Calculated properties

Q: What does HISS give for SrZrO3 (strontium zirconium oxide) [C2/m, monoclinic]?
A: The theoretical minimum vertical band gap is 6.147 eV.

Task: estimate the DD-r²SCANH result for Mg2Zn3O5 (magnesium zinc oxide) [I-4m2, tetragonal] (biaxial ε_∥ = -2%, (001) plane).
Answer: theoretical minimum vertical band gap 4.089 eV
Experimentally, Zn0.6Mg0.4O (alloy, wurtzite, P63mc) has an optical gap of 4.35 eV (film, 298 K, approximate, excitonic absorption edge, barrier layers, optical transmittance).

Q: What does AM05 give for BaAu2P4 (barium gold phosphide) [Fddd, orthorhombic] (remark: doubtful: the gap is so narrow that the bands may be crossed or inverted)?
A: The theoretical minimum vertical band gap is 0.608 eV.

Task: estimate the GW (G0W0@HSE06) result for GaAl3N2P2 [Pm, monoclinic] ([001] axis strained uniaxially by +3%).
Answer: theoretical minimum vertical band gap 2.038 eV

Q: What does PBEsol+D3 give for CdIn2GeN4 [I-42m, tetragonal]?
A: The theoretical minimum vertical band gap is 0.166 eV.

Q: What does DFT (r2SCAN) give for Mg3CdO4 (magnesium cadmium oxide) [R-3m, rhombohedral] (using the Mg3ZnO4 cell parameters)?
A: The theoretical minimum vertical band gap is 3.555 eV.

Q: What does B3PW91 give for K3Nb2BiO9 [P-3m1]?
A: The theoretical minimum vertical band gap is 3.434 eV.

Q: What does RS-DDH give for GeSiC2 [P-4m2, tetragonal] (biaxial ε_∥ = +2%, (001) plane)?
A: The theoretical minimum vertical band gap is 2.578 eV.

Q: What does DFT (r2SCAN) give for AgMg2BO4 [I-42m, tetragonal]?
A: The theoretical minimum vertical band gap is 3.031 eV.

Task: estimate the WC result for NaBiTi2O6 [P4mm].
Answer: theoretical minimum vertical band gap 2.357 eV
Experimentally, Bi0.5Na0.5TiO3 (rhombohedral perovskite, R3c) has a band gap of 3.3 eV.

Q: What does hybrid DFT (HSE06) give for CaAgRhH6 (calcium silver rhodium hydride) [F-43m, cubic] ([001] axis strained uniaxially by -0.75%)?
A: The theoretical minimum vertical band gap is 4.642 eV.

Q: What does hybrid DFT (HSE06) give for CdBeZn2S4 (cadmium beryllium zinc sulfide) [R3m, rhombohedral] (using the MgBeZn2S4 cell parameters)?
A: The theoretical minimum vertical band gap is 3.065 eV.